Calculated properties

When BiI (C2/m) is measured, the band gap is 0.09 eV (ARPES). Calculations on beta-bismuth monoiodide in C2/m with HSE06@PBE yield a calculated smallest direct gap of 0.986 eV.
Calculations on LuTlPI in R3m (-1.2% biaxial strain in the (0001) plane) with PBE+D3 yield a calculated smallest direct gap of 2.339 eV.
Calculations on Zn4S3O in Cm (+2.4% biaxial strain in the (010) plane) with PBE+D3(BJ) yield a calculated smallest direct gap of 0.521 eV.
Calculations on ScGe2SbTe5 in P3m1 with GW (G0W0 from PBEsol) yield a calculated smallest direct gap of 0.579 eV.
Calculations on Mg2ZnO3 in P-6m2 with HSE06@PBE yield a calculated smallest direct gap of 4.012 eV.
Calculations on ordered AgScTe0.5Se1.5 in Fmm2 (on the lattice of Ag2In2TeSe3) with PBE yield a calculated smallest direct gap of 1.349 eV.
Calculations on NaZnCO3F in P-6m2 with GW (G0W0 from PBE) yield a calculated smallest direct gap of 4.556 eV.
Calculations on BaPbTeSe in R3m (-0.5% uniaxial strain along [0001]) with PBE yield a calculated smallest direct gap of 1.567 eV.
Calculations on SiSn in P63mc with HSE06 yield a calculated smallest direct gap of 0.779 eV.
In experiments on SnO2 (P42/mnm) at ambient pressure, the band gap is 3.6 eV (300 K, optical). With PBEsol, we obtain for SnO2 in P41212 (at 6 GPa) a calculated smallest direct gap of 0.627 eV.
As measured, GaP (F-43m) has a smallest direct gap of 2.74 eV (approximate). With GW (G0W0 from PBE), we obtain for zinc-blende gallium(III) phosphide a calculated smallest direct gap of 2.314 eV.
With HSE06@PBE, we obtain for Cd5ZnSSe5 in Pm a calculated smallest direct gap of 1.333 eV.
With r²SCAN, we obtain for MgB2ZrO6 in R-3 a calculated smallest direct gap of 4.998 eV.
With HSE06@PBE, we obtain for Na3BiSe3 in P213 a calculated smallest direct gap of 2.647 eV.
With PBE0@PBE, we obtain for TlNaF2 in R-3m (on the lattice of KNaF2) a calculated smallest direct gap of 4.475 eV.
Calculations on In2PAs in P-4m2 with PW91 (remark: doubtful: the gap is so narrow that the bands may be crossed or inverted) yield a calculated smallest direct gap of 0.083 eV.
As measured, unstrained AgHgAsS3 (Cc) has a band gap of 1.9 eV (powder). Calculations on laffittite (AgHgAsS3) (+0.5% biaxial strain in the (001) plane) with HSE06@PBE yield a calculated smallest direct gap of 2.216 eV.
Calculations on GeSi5N8 in I-4 (+1.5% biaxial strain in the (001) plane) with GFN1-xTB (tight binding) yield a calculated smallest direct gap of 4.744 eV.
Calculations on ZrRuN2 in R-3m (+2.4% shear strain between [0001] and [1-100]) with PBE yield a calculated smallest direct gap of 0.716 eV.
With HSE06+D3(BJ), we obtain for HgZn3Se2Te2 in P3m1 (-3% biaxial strain in the (0001) plane) a calculated smallest direct gap of 0.206 eV.
Calculations on bismuth oxyselenide in I4/mmm with GW (G0W0 from PBE) yield a calculated smallest direct gap of 2.078 eV.
With GW (G0W0 from PBE), we obtain for ordered Sn0.25Si0.25Ge0.5O2 in P-1 (-0.5% biaxial strain in the (001) plane) a calculated smallest direct gap of 4.042 eV.
With r²SCAN+rVV10, we obtain for CdSnO2 in P4mm a calculated smallest direct gap of 1.205 eV.
Calculations on α-aluminium arsenate (+4.5% biaxial strain in the (0001) plane) with PBE0@PBE yield a calculated smallest direct gap of 6.713 eV.
Calculations on Pb2BiTaO6 in Amm2 (+1.12% shear strain between [001] and [100]) with PBEsol yield a calculated smallest direct gap of 1.795 eV.
With HSE06, we obtain for a sheet of ZrPtS4 a calculated smallest direct gap of 2.075 eV.
With BLYP, we obtain for SnSi11 in Cm a calculated smallest direct gap of 0.250 eV.
With PBE0@PBE, we obtain for ordered InGa0.5Al0.5O3 in R3 (+3% shear strain between [11-20] and [1-100]) a calculated smallest direct gap of 4.598 eV.
With revTPSS, we obtain for CdSnAl4O8 in F-43m a calculated smallest direct gap of 1.637 eV.
Calculations on ordered PbSe0.25Te0.75 in R-3m with PBEsol yield a calculated smallest direct gap of 0.650 eV.
Calculations on Al4AsSb3 in Cm with GLLB-SC yield a calculated smallest direct gap of 1.742 eV.
With GW (G0W0 from PBE), we obtain for TiGe in F-43m (remark: doubtful: the step to a band edge, which was taken from another method's bands, may not hold here) a calculated smallest direct gap of 0.521 eV.